Calculated properties

Mg2Si (space group Fm-3m), +1.2% uniaxial strain along [111] by GGA-PBEsol (remark: without LO-TO splitting) -> highest zone-center phonon 283 cm⁻¹; vs experiment: unstrained Mg2Si (Fm-3m): highest zone-centre phonon = 266.9 cm⁻¹ (300 K, infrared-active TO mode)
B3 zinc oxide, -1.2% biaxial strain in the (001) plane by PBE+D3 -> energy relative to the unstrained cell 1.356 meV/atom, mean in-plane stress, positive in tension -1.415 GPa
TiNbCN (space group I4₁md) by r²SCAN -> lowest optical phonon at the zone centre (negative if imaginary) 193.3 cm⁻¹, resistivity from phonons at 300 K (in the basal plane) 18.31 μΩ cm, resistivity from phonons at 300 K (along c) 63.89 μΩ cm, electron-phonon coupling constant λ 0.749, electrons' mean free path at 300 K 3.822 nm
rock-salt niobium carbide (space group Fm3̄m), at 2.5 GPa by GGA-PBEsol -> phonon-limited resistivity at 300 K 17.2 μΩ cm; vs experiment: NbC (cubic, Fm-3m) at ambient pressure: resistivity = 51.1 μΩ cm
HfWRuC (space group P-6m2) by PET-MAD-S 1.6 (machine-learned potential) -> volume 13.8 Å³ per atom
fluorite-type CoSi2 (space group Fm-3m), at 15 GPa by GFN1-xTB (tight binding) -> volume 12.7 Å³ per atom; vs experiment: CoSi2 (Fm-3m) at ambient pressure: volume = 12.87 Å³/atom (diffraction)
La2Se2S (space group P-3m1) by r²SCAN -> calculated smallest direct gap 2.165 eV
ZrTi2C3 (space group P-3m1) by GGA-PBEsol -> phonon-limited resistivity at 300 K 14.9 μΩ cm
MgZn₃O₄ (space group P4̄3m) by PBE+D3(BJ) -> electron effective mass 0.21 electron masses
dolomite CaMgC₂O₆ (space group R3̄) by PET-OMAD-S (machine-learned potential) -> volume 10.6 Å³ per atom; vs experiment: volume = 10.69 Å³/atom (diffraction)
LiF (space group Fm-3m), +0.5% uniaxial strain along [001] by GGA-PBEsol (remark: doubtful) -> hole mass (harmonic mean over directions) 2.298 m_e
TaNbMoP₃ (space group P6̄) by GGA-PBEsol -> volume 15.0 Å³ per atom